formula & symmetry & system & functional & remark & result & experimental value \\
\hline
Mg$_{4}$La$_{6}$GaSn & Cmmm & superlattice period 2 + 2 & SevenNet-l3i5 (machine-learned potential) & - & ΔE$_{f}$ -0.3 eV per atom & - \\
Hf$_{2}$AuIn & I4/mmm & - & SOGGA & - & calculated band-gap energy 0.0 eV & - \\
Zr2InGa & Cmmm & - & AM05 & - & calculated band-gap energy 0.0 eV & - \\
Ag$_{2}$AlGaO$_{4}$ & P$\bar{3}$m1 & superlattice period 3 + 3 & HSE06 & - & calculated band-gap energy 2.2 eV & - \\
MnMoIr6 & P-6m2 & 1 + 1 superlattice & LDA & doubtful: it includes the strain energy of another functional's geometry & ΔE$_{f}$ -0.2 eV per atom & - \\
MgTaPtAu & P4mm & 3 + 3 superlattice & WC & doubtful: it includes the strain energy of another functional's geometry & ΔE$_{f}$ -0.5 eV per atom & - \\
Ti$_{4}$Fe$_{3}$Ir & P4/mmm & - & r2SCAN & doubtful & net magnetic moment μ 0.1 μB per atom & - \\
GaTeSiAs & - & sheet, two layers, turned 180°, Te over Si & rev-vdW-DF2 & - & bilayer binding energy 0.282 J/m2 & - \\
Eu2Li2Te2HF & P-4m2 & 1 + 1 superlattice & LDA (VWN) & - & net magnetic moment μ 1.8 μB per atom & - \\
CeCuSi & P6$_{3}$/mmc & - & PBEsol & - & atomic volume 19 Å³ per atom & volume 20.44 Å³/atom (diffraction) \\
TiIrRh & P2/m & superlattice period 1 + 1 & HSE06 & - & calculated band-gap energy 0.0 eV & - \\
Ba$_{2}$SrMgS$_{4}$ & P2/m & - & PBEsol & - & harmonic average of the effective mass of holes over crystal directions 0.488 m0 & - \\
L12 TiIr3 & Pm-3m & - & SOGGA & - & calculated band-gap energy 0.0 eV & - \\
Fe$_{4}$Co$_{2}$SiGe & P$\bar{4}$m2 & superlattice period 1 + 1 & PBEsol & - & net magnetic moment μ 1.2 μB per atom & - \\
PtMn4 & I4/m & - & LDA & not the ground state; doubtful: it includes the strain energy of another functional's geometry & ΔE$_{f}$ 0.0 eV per atom & - \\
HfTiPd$_{6}$ & P4/mmm & superlattice period 2 + 2 & r²SCAN+SOC & - & electronic density of states near the Fermi level (within about 0.4 eV) 0.619 states/eV per atom & - \\
InHSe & P$\bar{1}$ & - & rSCAN & doubtful: it includes the strain energy of another functional's geometry & ΔE$_{f}$ -0.4 eV per atom & - \\
MoWB$_{2}$O$_{8}$ & P$\bar{4}$ & superlattice period 1 + 1 & r2SCAN & - & ΔE$_{f}$ -2.1 eV per atom & - \\
PNBrCl & Cm & superlattice period 2 + 2 & r²SCAN+D3(BJ) & - & ΔE$_{f}$ -0.7 eV per atom & - \\
NbMoS$_{4}$ & R$\bar{3}$m & superlattice period 1 + 1 & rev-vdW-DF2 & - & electronic density of states near the Fermi level (within about 0.4 eV) 0.480 states/eV per atom & - \\
CoPdPt$_{6}$Si$_{4}$ & Pm & - & PET-OMat-S (machine-learned potential) & - & θ$_{D}$^el 213.5 K & - \\
MnCuCo4Sn2 & P4/mmm & 1 + 1 superlattice & PBEsol & - & atomic volume 13 Å³ per atom & - \\
CoRhPt$_{4}$ & Cmme & superlattice period 2 + 2 & PET-OMat-S (machine-learned potential) & - & bulk modulus 213 GPa & - \\
MgAlY$_{6}$C$_{2}$ & P4/mmm & superlattice period 1 + 1 & HSE06 & doubtful: it includes the strain energy of another functional's geometry & ΔE$_{f}$ -0.4 eV per atom & - \\